Computed values

crystal  symmetry  system  method  computed smallest direct gap [eV]  experimental value
ordered CdSe₀.₅Te₀.₅(11-20) surface  P3m1, No. 156  d_slab = 6.7 Å  DFT (PBEsol)  1.714  -
KMgAs(100) surface  P4/nmm, No. 129  d_slab = 6.9 Å  RPBE  0.881  -
MgSiO₃(001) surface  C2/m, No. 12  d_slab = 16.7 Å  DFT (PBE)  2.679  bulk MgSiO3 (enstatite, Pbca): band gap 8.8 eV (300 K, normal-incidence specular reflectance)
chalcopyrite CuGaSe₂(110) surface  -  d_slab = 7.9 Å  HSE06 hybrid DFT  2.139  bulk CuGaSe2 (chalcopyrite, I-42d): band gap 1.7 eV (direct)
Bi2Te3  R-3m  sheet, 3 layers  PBE+D3  0.453  bulk Bi2Te3 (R-3m): smallest direct gap 0.18 eV
ordered Cd₀.₇₅Zn₀.₂₅O(010) surface  C2/m, No. 12  d_slab = 4.9 Å  PBE0  1.669  bulk Cd0.75Zn0.25O (alloy, Fm-3m): optical gap 2.8 eV
α-MoTe₂  -  ultrathin sheet, 3 layers thick  LDA (VWN)  1.059  MoTe2 (P63/mmc): smallest direct gap 1.06 eV (roughly, as the A exciton's energy, at an unstated temperature, by spectroscopic ellipsometry, on exfoliated multilayer flakes)
ScGaS3  P3m1  sheet, 1 layer  TPSS  1.261  -